First-principles data

With r2SCAN, we obtain for rock-salt CdSe a unit-cell edge length a of 5.686 Å, a volumetric mass density of 6.917 g cm⁻³, a nearest-neighbor distance averaged over all atoms of 2.843 Å, a minimum first-shell distance around Se of 2.843 Å and a largest Se–ligand distance in the first coordination shell of 2.843 Å. As measured, CdSe (P63mc) has a density of 5.66 g/cm³.
With HSEsol+SOC, we obtain for YZnIn₂ (C2/m) a calculated bandgap of 0.00 eV.
With HSE06, we obtain for ordered Ge₀.₈Sn₀.₂ (R3m) an atomic volume of 25.3 Å³ per atom.
Calculations on Hf2TiSiO8 (I-4m2) with vdW-DF-C09 (remark: doubtful: it includes the strain energy of another functional's geometry) yield an excess enthalpy over a mechanical mixture of I41/amd HfSiO₄ and I41/amd HfTiO₄ of 8.780 meV/atom.
Calculations on AgIn2GaF6 (P-3m1) with PET-MAD-S 1.6 (machine-learned potential) yield a bulk modulus K of 8 GPa.
With HSE06, we obtain for CaCdO₂ (P4/mmm) a lowest q = 0 optical phonon frequency ν_opt (minus sign if imaginary) of 137.2 cm^-1.
With SCAN0, we obtain for ordered Mg₀.₇₅Hg₀.₂₅Se (P-43m) a calculated bandgap of 3.10 eV.
With MACE-MPA-0 (machine-learned potential), we obtain for La₃YIn₄S₁₂ (Pm) a formation enthalpy of -1.33 eV atom⁻¹.
Calculations on WAg₂Cu (Pmmm) with PET-MAD-S 1.6 (machine-learned potential) (remark: without LO-TO splitting) yield a top zone-centre optical mode of 198 cm^-1.
Calculations on Ti4Cr (I4/m) (-1.5% biaxial strain in the (001) plane) with BLYP yield a density of states N(E) averaged over approximately EF ± 0.2 eV of 1.479 states/eV per atom, an elastic strain energy of 4.636 meV/atom and a mean biaxial stress (tension positive) of -3.031 GPa.
With PBEsol, we obtain for Al₃ScO₆ (R-3) a lowest q = 0 optical phonon frequency ν_opt (minus sign if imaginary) of 67.66 cm^-1, an average electronic part of the relative permittivity of 3.805, an orientationally averaged refractive index in the long-wavelength limit of 1.951 and a birefringence Δn (ne − no) of -0.024.
Calculations on HgZn₂In₂O₆ (R3m) with r2SCANh yield a calculated minimum direct band gap of 1.067 eV.
With PBEsol, we obtain for CsAu2RhCl6 (R-3) (at 6 GPa) (remark: without LO-TO splitting) a top zone-centre optical mode of 382 cm^-1.
Calculations on Sr₂GeTe₂F₂ (P-4m2) with PBEsol+SOC yield a formation enthalpy of -2.12 eV atom⁻¹.
Calculations on SrPdSb (P63/mmc) with r2SCAN+rVV10 yield a formation enthalpy of -1.00 eV atom⁻¹.
Calculations on In5AlAs3P3 (P3m1) with PET-MAD-S 1.6 (machine-learned potential) yield an atomic volume of 26.1 Å³ per atom.
Calculations on Ba₂Mg₂Sb₂O (P6₃/mmc) with N12-SX yield a calculated bandgap of 1.25 eV.
Calculations on Pb5Ge3Si2 (R3m) with AM05 (remark: doubtful: it includes the strain energy of another functional's geometry) yield a formation enthalpy of 0.29 eV atom⁻¹.
With r2SCAN, we obtain for rock-salt InAs (biaxial ε∥ = +1%, (001) plane) an atomic volume of 23.3 Å³ per atom. In the lab, unstrained InAs (F-43m) shows a volume of 27.79 Å³/atom (diffraction).
Calculations on AlNbO4 (F-43m) with r2SCAN+D3(BJ)-ATM yield a me* of 2.38 m_e.
Calculations on In2B2P3Sb (R3m) with SCAN yield a density of states N(E) averaged over approximately EF ± 0.2 eV of 0.024 states/eV per atom.
With PBEsol, we obtain for ordered In₀.₅Ga₀.₂₅Al₀.₂₅P₀.₇₅Sb₀.₂₅ (Cm) (biaxial ε∥ = +2%, (001) plane) a lowest q = 0 optical phonon frequency ν_opt (minus sign if imaginary) of 57.78 cm^-1.
Calculations on CuTi₂As₃ (P-4m2) with r2SCAN yield a formation enthalpy of -0.62 eV atom⁻¹.
With PBEsol, we obtain for PtNi₅ (P4/mmm) a total magnetic moment per atom of 0.58 μ_B/atom.